First-principles data

We ran GGA-PBE on SrMgS2 (space group R-3m) and found that its mean atomic volume is 23 Å³ per atom.
We ran PET-OMat-S (machine-learned potential) on Pd (at 20 gigapascals) and found that its mean atomic volume is 14 Å³ per atom. Measurements on Pd (Fm-3m) at ambient pressure find a volume of 14.71 Å³/atom (diffraction).
We ran PET-OMat-S (machine-learned potential) on BiGeSbSe4 (space group #119) (at 6 gigapascals) and found that its mean atomic volume is 25 Å³ per atom.
We ran DFT-LDA on Bi2MnTe4 (space group #166) (-4.5% axial strain in the [11-20] direction) and found that its mean atomic volume is 30 Å³ per atom. Experiment gives unstrained Bi2MnTe4 (R-3m) a volume of 31.69 Å³/atom (diffraction).
We ran DFT-LDA on MgCd2S3 (space group P3m1) and found that its mean atomic volume is 24 Å³ per atom.
We ran GGA-PBEsol on Pb3SSeTe (space group Imm2) and found that its mean atomic volume is 29 Å³ per atom.
When CuIn2O6Sn (space group #187) (-0.5% (0001) biaxial strain) is calculated with CHGNet 0.3.0 (machine-learned potential), the mean atomic volume is 13 Å³ per atom.
We ran GGA-PBEsol on Sn (space group #74) and found that its mean atomic volume is 27 Å³ per atom. Measurements on Sn (I41/amd) find a volume of 27.06 Å³/atom (298 K, diffraction).
We ran GGA-PBEsol on GeOP2Si (space group #4) and found that its mean atomic volume is 19 Å³ per atom.
We ran PBE+D3(BJ) on Mo2S3Se (space group Pmn21) (-1.5% biaxial strain in the (010) plane) and found that its mean atomic volume is 17 Å³ per atom.
When In2GaAlO6 (space group P-6m2) (+1% biaxial strain in the (0001) plane) is calculated with GGA-PBEsol, the mean atomic volume is 12 Å³ per atom.
When Ge5Si3 (space group P3m1) (+1% uniaxial strain along [11-20]) is calculated with Tersoff (force field), the mean atomic volume is 22 Å³ per atom.
When NbO9Sr3Zr2 (space group #164) (+1.5% axial strain in the [11-20] direction) is calculated with PET-OMat-S (machine-learned potential), the mean atomic volume is 14 Å³ per atom.
When Au4SbSn (space group #146) (at 6 gigapascals) is calculated with PET-MAD-S 1.6 (machine-learned potential), the mean atomic volume is 20 Å³ per atom.
We ran PBE+D3(BJ) on HfPtSe4 (space group #10) (+1% (100) biaxial strain) and found that its mean atomic volume is 23 Å³ per atom.
When CuInO (space group #67) is calculated with MACE-MPA-0 (machine-learned potential), the mean atomic volume is 18 Å³ per atom.